formula  space group  case  theory  remark  result  expt.
In₂Ga₄N₄SbAs  C2  -  BEEF-vdW  -  volume per atom 20 Å3/atom  -
MoPt2-type VPt₂  -  -2.25% biaxial strain in the (010) plane  MEAM (force field)  -  volume per atom 14 Å3/atom  unstrained VPt2 (Immm): volume = 14.39 Å³/atom (diffraction)
TaNiSi (tantalum nickel silicide)  F-43m  -1% biaxial strain in the (001) plane  PBEsol  -  lowest optical phonon frequency at Γ (imaginary shown as negative) 237.6 cm⁻¹; e-ph resistivity at 300 K (I ∥ ab) 58.19 micro-ohm cm; phonon resistivity ρ_ph parallel to c at T = 300 K 60.79 micro-ohm cm; electron-phonon coupling constant λ 1.074; electron mean free path λ (300 K) 1.769 nm  -
La₄InAgS₈ (lanthanum indium silver sulfide)  F-43m  -  r2SCAN  -  calculated density 4.265 g/cc; average nearest-neighbour interatomic distance 2.661 Å; unit-cell parameter a 11.72 Å; average distance between La and its 4 nearest neighbours 2.861 Å; average distance between In and its 4 nearest neighbours 2.528 Å  -
AgAu₃TeSe  Cm  -  rVV10  -  G_VRH 11.26 GPa; VRH-averaged elastic modulus E 29.93 GPa; highest Γ-point phonon frequency of the simulation cell 199.2 cm⁻¹; mixing enthalpy with respect to P4mm Ag₄TeSe and P4mm Au₄TeSe -15.24 meV atom⁻¹; polycrystalline Poisson's ratio ν (Hill average) 0.330  -
KMnF2Cl2  P4/mmm  -  HSE03  -  calculated E_gap 0.0 eV  -
Hf₂ZrCrN₂ (hafnium zirconium chromium nitride)  Amm2  -  LDA  -  calculated E_gap 0.0 eV  -
intermetallic CoRhPt₄Al₆  I4/mmm  -  PBEsol  -  ΔE_f -0.9 eV per atom  -
Sb₂S₂Te  R-3m  -1.5% biaxial strain in the (0001) plane  HSE06+D3(BJ)  -  calculated minimum direct band gap 1.306 eV  -
CoPb2I6  C2/m  -  r²SCAN+rVV10  without LO-TO splitting  highest optical phonon frequency at Γ 150 cm⁻¹  -
MgGa₂SeS₂Te  P1  -  LDA  -  ΔE_f -0.8 eV per atom  -
TaIrSi (tantalum iridium silicide)  F-43m  -  HSE06  -  incompressibility 237 GPa  -
intermetallic TaNb₂Au₆Pb₃  Cmmm  -  r²SCAN+SOC  -  DOS within ~0.4 eV of E_F 0.575 states/eV per atom  -
PdCd2Ga  Fmmm  -  r2SCAN  -  DOS within ~0.4 eV of E_F 0.314 states/eV per atom; highest Γ-point phonon frequency of the simulation cell 187.5 cm⁻¹  -
Co2Ni4AlGe5  I4/mmm  -  optB88-vdW  doubtful: it includes the strain energy of another functional's geometry  ΔE_f -0.1 eV per atom  -
Mg2AuGa3  Pmm2  -  r²SCAN+rVV10  doubtful  DOS within ~0.2 eV of E_F 0.284 states/eV per atom  -